DFT results

Cs$_2$KGaAs$_2$ (#72) by rev-vdW-DF2 -> volume 34.5 Å³ per atom
thallium monotelluride (#189) by r2SCAN+rVV10 -> volume 38.9 Å³ per atom [expt.: TlTe (I4/mcm): volume = 32.37 Å³/atom (diffraction)]
GdPtAu (Pnma), transition: Néel by r2SCAN disordered spins, mean field -> mean-field Néel temperature from disordered spins 33 K
Gd$_3$MgH$_8$ (#221) by r2SCAN -> volume 11.5 Å³ per atom
La$_2$VO$_5$ (#107) by r2SCAN -> density 5.93 g/cm³, energy above competing phases 113 meV/atom, cohesive energy 6.64 eV/atom
3R-Nb$_2$CS$_2$ by r2SCAN+rVV10 -> volume 16.0 Å³ per atom [expt.: volume = 15.76 Å³/atom (diffraction)]
Fe$_2$Ga$_9$ (#139) by r2SCAN -> density 6.65 g/cm³, energy above competing phases 102 meV/atom, cohesive energy 3.14 eV/atom, states at Fermi level 0.33 per eV per atom
CsRb3O2 (R-3m) by r2SCAN -> formation energy -1.03 eV per atom